[HSE] As2 Zn3 (P42/nmc): theoretical smallest direct gap = 0.62 eV, theoretical band gap with SOC = 0.52 eV, theoretical direct band gap with SOC = 0.52 eV; vs measured: As2 Zn3 (I41/acd): band gap 1.0 eV; As2 Zn3 (tetragonal): band gap 0.93 eV (300 K)
[r²SCAN] B2 Ir5 Y3 (P4/mbm): real part of the dielectric function at 633 nm = -0.95, imaginary dielectric function ε2(633 nm) = 24
[r²SCAN] CrMnFe2 (F-43m): bulk modulus K = 118 GPa
[r2SCAN+rVV10] Br4 F2 K2 Pd1 (C2/m): n(K 3p) per atom summed over filled states = 6.0, occupied K 3p band centre relative to the VBM = -11.97 eV, n(Pd 4d) per atom summed over filled states = 8.2, occupied Pd 4d band centre relative to the VBM = -3.78 eV, n(Br 4p) per atom summed over filled states = 5.4, occupied Br 4p band centre relative to the VBM = -1.68 eV
[r²SCAN] H6 Hg1 K2 Pd1 (Fm-3m): electron band mass = 0.29 m_e
[r2SCAN+U+rVV10] Cl4 Co1 Hg1 (P-42c): Cl quadrupolar coupling constant CQ (absolute value) = 25.0 MHz, highest Cl NQR frequency = 13.9 MHz
[r²SCAN] PtSbS (Pca21): V/N = 21 Å³ per atom
[r2SCAN+rVV10] Cr1 Ta2 Te6 (C2/m): average atomic basin volume of chromium from Bader analysis = 11.9 Å3, average atomic basin volume of tantalum from Bader analysis = 15.8 Å3, average atomic basin volume of tellurium from Bader analysis = 33.5 Å3
[r²SCAN] Bi1 Ir2 O6 (P-31m): absolute local spin moment on Ir including SOC = 0.42 μ_B
[r²SCAN] La3 Mg2 Zn1 (Cmmm): Vzz at the Mg nucleus = -0.06 ×10²¹ V/m², asymmetry parameter of the electric field gradient at Mg = 0.87, Mg quadrupolar coupling constant CQ (absolute value) = 0.289 MHz, highest Mg NQR frequency = 0.078 MHz, Vzz at the Zn nucleus = -0.65 ×10²¹ V/m², asymmetry parameter of the electric field gradient at Zn = 0.83
[r²SCAN] In3 Ir2 Mg3 Rh1 (P-62m): average atomic basin volume of magnesium from Bader analysis = 5.8 Å3, average atomic basin volume of rhodium from Bader analysis = 22.5 Å3, average atomic basin volume of iridium from Bader analysis = 29.5 Å3, average atomic basin volume of indium from Bader analysis = 20.2 Å3
[r²SCAN] CaLa3Ir8 (R3m): reflectivity for light of wavelength 450 nm = 57 %, reflectivity for light of wavelength 550 nm = 68 %, reflectivity for light of wavelength 633 nm = 69 %, reflectivity for light of wavelength 650 nm = 69 %
[r²SCAN] Cu1 Fe1 Se4 (P21/c): volume scaling exponent of the magnetic moment = 0.68, incompressibility K = 64.7 GPa
[r²SCAN] Ag3 Ca2 Ga1 (Cm) (remark: metallic, and in good metals electrons carry most of the heat): electronic thermal conductivity from the Wiedemann–Franz law at 300 K = 22 W/mK, ratio of bulk modulus to shear modulus = 3.07, speed of sound (longitudinal) = 3.71 km/s, transverse speed of sound = 1.77 km/s, average elastic wave velocity vm = 1.99 km/s, Debye temperature (ΘD) = 210 K, glass limit of κ_lat = 0.51 W/mK
[r2SCAN+rVV10 shifted to the HSE06 gap] K3 La1 Te6 U2 (C2/m): theoretical offset of the absorption onset above the band gap = 0.02 eV, E_onset (direct absorption, α = 10/μm) = 1.60 eV, direct-transition absorption coefficient α(589 nm) = 12 per μm, photovoltaic efficiency limit of a 0.5 μm film from direct optical transitions = 32.4 %
[r²SCAN] Cl1 O4 Sr2 V1 (Pbcm): elastic constant C44 = 34.2 GPa, elastic constant C55 = 21.6 GPa, elastic constant C66 = 30.9 GPa
[r2SCAN+U] Mg1 Mn2 O6 W1 (P21/c): avg. spin mag. moment per Mn (own + induced) = 5 μ_B
[HSE] B6 Fe1 O18 Sr6 Y1 (R-3): theoretical bandgap energy = 3.9 eV
[r²SCAN] La3Au3Zn8 (C2/m): optical absorption per unit volume of a small spherical particle in water between 400 and 700 nm = 19 μm²/μm³, optical absorption per unit volume of a small spherical particle in water between 700 and 1350 nm = 4.5 μm²/μm³
[r²SCAN] Al5 Ir4 Rh1 (P4/mmm): E_form = -1.1 eV atom⁻¹
[r2SCAN shifted to the HSE06 gap + spin-orbit coupling] BiBO3 (R-3c): refractive index in the long-wavelength limit = 2.17, ε∞ = 4.72, index of refraction at 589 nm = 2.27, Δn (long-wavelength limit) = 0.057, birefringence Δn at 589 nm = 0.061, reciprocal dispersive power = 14
[r²SCAN] PrZnSbO (P4/nmm): me* in the ab plane = 0.13 m_e, electron effective mass along the c axis = 2.1 m_e
[HSE] Pu1 Rb2 S6 Y2 (C2/m): theoretical bandgap energy = 2.2 eV
[r²SCAN] kesterite Ag2ZnGeSe4: electron band mass = 0.11 m_e